InAg3Se2 in Pmmm (on the lattice of InNa3Se2) was studied in r²SCAN, where its computed band gap equals 0.00 eV.
Within HSE06, orthorhombic ZnS2O5 in Pbcn, orthorhombic is found to have a computed band gap of 4.98 eV.
Within HSE06@PBE, trigonal YLuAl2O6 in P-3m1, trigonal is found to have a computed band gap of 5.42 eV.
Within HSE06, cubic GeSnO3 in Pm-3m, cubic is found to have a computed band gap of 3.03 eV.
Within HSE06@PBE, triclinic SbAsTa2O8 in P1, triclinic is found to have a computed band gap of 3.85 eV.
In experiments on MoO3 (Pnma) at ambient pressure, the band gap is 2.8 eV (powder, diffuse reflectance). orthorhombic MoO3 (molybdic oxide) in Cmcm, orthorhombic (P = 4 GPa) was studied in PBE0, where its computed band gap equals 1.78 eV.
Within PBE0, monoclinic ordered Hf0.375Zr0.375Ti0.25O2 in C2, monoclinic (+1% (010) biaxial strain) is found to have a computed band gap of 5.78 eV.
Within GLLB-SC, cubic PbGeSi4N8 in F-43m, cubic is found to have a computed band gap of 3.14 eV.
cubic perovskite BaMoO3 (-1% (110) biaxial strain) was studied in AM05, where its computed band gap equals 0.00 eV.
trigonal TaWSe2S2 in P3m1, trigonal was studied in PBE+D3(BJ), where its computed band gap equals 0.00 eV.
trigonal ordered TiS1.5Te0.5 in P3m1, trigonal (-1% (0001) biaxial strain) was studied in PBE+D3(BJ), where its computed band gap equals 0.00 eV.
Measurements on unstrained GeTe (R3m) find an optical gap of 0.5 eV. Within PW91+SOC, α-GeTe in R3m (-1.6% biaxial strain in the (10-10) plane) is found to have a computed band gap of 0.18 eV.
TiMoSe4 in P-6m2 was studied in LDA, where its computed band gap equals 0.00 eV.
Within PBE, rhombohedral Na2VNO6 in R32, rhombohedral is found to have a computed band gap of 2.03 eV.
trigonal Ru2PtAg in P3m1, trigonal (-3% (0001) biaxial strain) was studied in PBE, where its computed band gap equals 0.00 eV.
Within PBE0@PBE, rhombohedral ordered LiTa0.5Nb0.5O3 in R-3, rhombohedral (+1.2% (0001) biaxial strain) is found to have a computed band gap of 5.36 eV.